We ran DFT-PBEsol on cubic ScZrRuPt in F$\bar{4}$3m and found that its volume is 17 Å3/atom.
We ran DFT-r2SCAN on tetragonal Sc$_{2}$RuIn in P4/mmm (at a pressure of 1.5 GPa) and found that its volume is 19 Å3/atom. In experiments on Sc2RuIn (P4/mmm) at ambient pressure, the volume is 19.23 Å³/atom (293 K, diffraction).
We ran optB86b-vdW on rhombohedral Ti$_{2}$GaN in R$\bar{3}$m (at a pressure of 10 GPa) and found that its volume is 12 Å3/atom.
We ran DFT-r2SCAN on hexagonal RbKNaSb in P6$_{3}$mc and found that its volume is 40 Å3/atom.
When tetragonal BeCdO$_{2}$ in I$\bar{4}$2d (at a pressure of 12 GPa) is calculated with mBEEF, the volume is 10 Å3/atom.
We ran MACE-MPA-0 (machine-learned potential) on RbK2LaBr6 in R3 and found that its volume is 44 Å3/atom.
We ran MACE-MPA-0 (machine-learned potential) on rhombohedral Ba$_{3}$SiS$_{4}$O in R3m and found that its volume is 28 Å3/atom.
When tetragonal CdCu$_{4}$ in I4/m is calculated with DFT-r2SCAN, the volume is 13 Å3/atom.